Computed values

We ran r²SCAN on HfTaN₂ [#38] (uniaxially strained by +2% along [001]) and found that its volume per atom is 11 Å³/atom. When In₄As₃P [#215] is calculated with PBE+D3(BJ) (remark: without LO-TO splitting), the highest optical phonon frequency at Γ is 295 cm⁻¹. We ran r²SCAN on α-quartz SiO2 [P3221] and found that its C33 is 106.2 GPa, its C44 is 59.17 GPa, its Poisson's ratio (Voigt–Reuss–Hill average) is 0.081, its aggregate compressional wave velocity VP is 6.039 km s⁻¹, its polycrystalline shear wave velocity is 4.077 km s⁻¹ and its Debye characteristic temperature from elastic data is 569.0 K. Experimentally, SiO2 (P3221) has a C33 of 105.75 GPa (α-quartz, single crystal, constant electric field), a C44 of 57.8 GPa (quartz, single crystal), a Poisson's ratio of 0.08 (α-quartz, isotropic average), a longitudinal speed of sound of 5900 m/s, or 5.9 km/s (quartz), a transverse speed of sound of 4.05 km/s (Voigt-Reuss-Hill average of measured elastic constants) and a Debye temperature of 602 K (hexagonal, from elastic constants, from elastic data). When HfTiI₈ [#3] is calculated with SevenNet-l3i5+D3(BJ) (machine-learned potential), the volume per atom is 38 Å³/atom. We ran PET-MAD-S 1.6 (machine-learned potential) on BiNb₂Ge₂Sb [#99] and found that its volume per atom is 20 Å³/atom. We ran EAM (force field) on CoCuAl [#74] and found that its volume per atom is 14 Å³/atom. We ran PBE on inverse spinel Co₂SnO₄ [#74] (remark: not the ground state) and found that its density ρ is 6.007 g cm⁻³, its ⟨dNN⟩ is 2.033 angstrom, its a is 6.016 angstrom, its unit-cell parameter b is 6.282 angstrom, its lattice constant c is 8.793 angstrom and its mean bond length between the Sn site and its 6 nearest neighbours is 2.104 angstrom. Measurements on Co2SnO4 (phase not stated) find a density of 6.3 g/cm³ (cubic). When BeO [#136] (+2% (001) biaxial strain, out-of-plane dimension fixed) is calculated with HSE06@PBE, the computed smallest direct gap is 8.713 eV. Experiment gives unstrained BeO (P63mc) a band gap of 10.4 eV. We ran HSE06@PBE on GaAlSb2 [P-4m2] (-1% biaxial strain in the (001) plane) and found that its computed energy band gap is 0.9 eV. We ran PBEsol on Ge₃Si₃N₈ [#146] (strained +3% in shear between [0001] and [11-20]) and found that its E(ε) − E(0) is 3.091 meV/atom and its τ is 3.159 GPa. When InAgO [#67] is calculated with PBE (remark: doubtful: it relaxed to a cell whose proportions differ from the given one's by over 8%), the volume per atom is 21 Å³/atom. When In₂GaAlO₆ [#146] (+2% strain along [0001], no Poisson relaxation) is calculated with revPBE, the hole effective mass mh* harmonically averaged over directions is 1.661 m₀. When PbSnAs2 [R3m] is calculated with LDA, the volume per atom is 33 Å³/atom. When NbW₂Ta [#99] is calculated with PBEsol, the Debye characteristic temperature from elastic data is 332.5 K. When B2 AuZn (-1.2% isotropic strain within the (001) plane) is calculated with PBEsol (remark: without LO-TO splitting), the highest optical phonon frequency at Γ is 150 cm⁻¹. We ran PBE+U on NaCrSn2O6 [C2/c] and found that its net spin moment is 0.3 μ_B/atom. When SrBaRu2O6 [P4/mmm] (-1.5% biaxial strain in the (001) plane, other dimensions held) is calculated with PBEsol, the net spin moment is 0.3 μ_B/atom. When cubic LaFeO₃ (at p = 2.5 GPa) is calculated with PW91 (remark: doubtful), the net spin moment is 0.6 μ_B/atom. As measured, LaFeO3 (orthorhombic perovskite, Pnma) at ambient pressure has a saturation moment per atom of 0.0088 μB (single crystal, in a saturating field, weak ferromagnetic moment of canted antiferromagnet, bulk). We ran PBE on Ti₉Co₂P₄ [#127] and found that its heat of formation is -0.9 eV per atom. When orthorhombic SrCuO₂ (-1.5% (001) biaxial strain, out-of-plane dimension fixed) is calculated with PBE, the ⟨dNN⟩ is 2.023 angstrom, the min. O–1NN distance is 1.887 angstrom and the longest O–neighbour distance in the first coordination sphere is 1.998 angstrom. We ran PBE+D3(BJ) on GaB₅N₄P₂ [#8] (at p = 1 GPa) and found that its longest Ga–neighbour distance in the first coordination sphere is 1.896 angstrom and its volumetric strain is -4.383 %. We ran PBEsol+D3(BJ) on Mg₃Zn₅O₈ [#156] (38% unlike-species pairs, P3m1 ordering) (remark: doubtful: it includes the strain energy of another functional's geometry) and found that its E_rel (reference: P3m1 ordering, 25% unlike pairs) is -2.058 meV/atom. When CuGaSiO4 [Cc] (+3% biaxial strain in the (001) plane) is calculated with HSE06+D4, the computed smallest direct gap is 2.225 eV. When In₃AlN₄ [#6] (uniaxially strained by +1% along [100]) is calculated with PBE0@PBE, the computed smallest direct gap is 1.918 eV.